Calculated properties

When hexagonal Ta3C2 (P63/mmc, #194) is calculated with r2SCAN, the volume is 13 Å³ per atom. We ran r2SCAN on hexagonal TmPt (P63/mmc, #194) and found that its volume is 22 Å³ per atom. When tetragonal NiPd4 (I4/m, #87) is calculated with r2SCAN, the volume is 14 Å³ per atom. When monoclinic Ca(SCN)2 (C2/c, #15) is calculated with r²SCAN+rVV10, the volume is 17 Å³ per atom. As measured, Ca(SCN)2 (C2/c) has a volume of 17.37 Å³/atom (diffraction).